Within LDA, Au3Cu3Sn2 (P-6m2) (ε_biax = +1% in the (0001) plane) is found to have a density of states within about 0.2 eV of the Fermi level of 0.269 states/eV per atom. A 2D slab of VSe2 was studied in PBEsol, where its density of states within about 0.2 eV of the Fermi level equals 0.843 states/eV per atom. Within LDA, PtNi3GeSi3 (Pm) is found to have a density of states within about 0.2 eV of the Fermi level of 0.331 states/eV per atom. Li4Rh2ZnPb (R3m) was studied in PBE, where its density of states within about 0.2 eV of the Fermi level equals 0.317 states/eV per atom. NbRuB (P-62m) (-1.5% uniaxial strain parallel to [11-20]) was studied in PBE, where its density of states within about 0.2 eV of the Fermi level equals 0.635 states/eV per atom and its uniaxial stress, positive in tension equals -5.094 GPa. MoP (P63/mmc) (-1.5% biaxial strain in the (10-10) plane) was studied in PBEsol, where its density of states within about 0.2 eV of the Fermi level equals 0.424 states/eV per atom, its energy relative to the unstrained cell equals 9.850 meV/atom and its mean in-plane stress, positive in tension equals -7.389 GPa. InBi (F-43m) (ε_biax = +1% in the (110) plane) was studied in PBE (remark: doubtful), where its density of states within about 0.2 eV of the Fermi level equals 0.084 states/eV per atom. A15 Nb3Ge (Pm-3n) was studied in r2SCAN, where its density of states within about 0.2 eV of the Fermi level equals 1.307 states/eV per atom. Within PBEsol, Fe5Co4Ni (P4/mmm) is found to have a density of states within about 0.2 eV of the Fermi level of 0.948 states/eV per atom, a spin polarisation near the Fermi level of -69.83 % and a largest spin moment on one atom of 2.713 μB. Measurements on Ni (Fm-3m) at ambient pressure find an ordered moment of 0.6 μB (for Ni, reduced to saturation at 0 K). Within PBEsol, Ni (Fd-3m) (at 4.5 GPa) is found to have a density of states within about 0.2 eV of the Fermi level of 2.049 states/eV per atom, a spin polarisation near the Fermi level of -61.28 %, a largest spin moment on one atom of 0.516 μB and an enthalpy relative to the hcp structure of 235.0 meV/atom. Within optB88-vdW, Re2CuGa (P4/mmm) is found to have a density of states within about 0.2 eV of the Fermi level of 0.702 states/eV per atom and a mean Fermi velocity of 4.974 10⁵ m/s. ZnAl2CSi (P3m1) (at 3 GPa) was studied in r2SCAN, where its density of states within about 0.2 eV of the Fermi level equals 0.157 states/eV per atom.